Simulation summary

Formula; Symmetry; Case; experimental value; Method; Remark; V/N [Å^3/atom]
TiMo3Ru4; P-6m2, No. 187; -; -; OFR2; -; 14.4
CuCdGaS3; Cm; +1.5% biaxial strain in the (001) plane; -; PET-OMAD-S (machine-learned potential); -; 20.5
BaAg2SiSe2S2; Fmm2, No. 42; -; -; r²SCAN+D3(BJ); -; 24.1
antiperovskite Sc3InN; -; -1.2% uniaxial strain along [110]; unstrained Sc3InN (Pm-3m): volume = 17.60 Å³/atom (diffraction); r²SCAN+SOC; -; 17.5
Ag2CdGeSe3S; Cm, No. 8; -; -; GGA-PBEsol; -; 24.8
ordered Ni3Sb0.5As0.5; Cmmm, No. 65; -; -; PET-OMat-S (machine-learned potential); -; 12.2
GaAl2As2Sb; I-4m2, No. 119; at 6 GPa; -; LDA; -; 22.4
LaAg2Al2; I4/mmm, No. 139; at 3 GPa; -; OFR2; -; 20.3
BeZn3Te4; P-4m2, No. 115; -2.4% biaxial strain in the (100) plane; -; OFR2; -; 25.6
Ga3AlP4; P-4m2; +1.5% biaxial strain in the (001) plane; -; LAK; -; 21.3
Y3Sc2InN6; C2/m, No. 12; +1.2% uniaxial strain along [010]; -; MACE-MPA-0+D3(BJ) (machine-learned potential); -; 13.2
RbC2O2; C2/m; -; -; r²SCAN; doubtful: it relaxed to a cell whose proportions differ from the given one's by over 8%; 16.4
ZrAgAl; P-6m2; -1.5% uniaxial strain along [0001]; -; GGA-PBEsol; -; 18.1
Na3VO4; I-42m; -; -; LDA+U; -; 14.0
zinc monoxide (ZnO); I4/m, No. 87; -; ZnO (P63mc): volume = 11.90 Å³/atom (293 K, diffraction); HSE; -; 14.2
HfZr4S3Se7; P3m1; +1% uniaxial strain along [11-20]; -; r²SCAN+rVV10; -; 24.9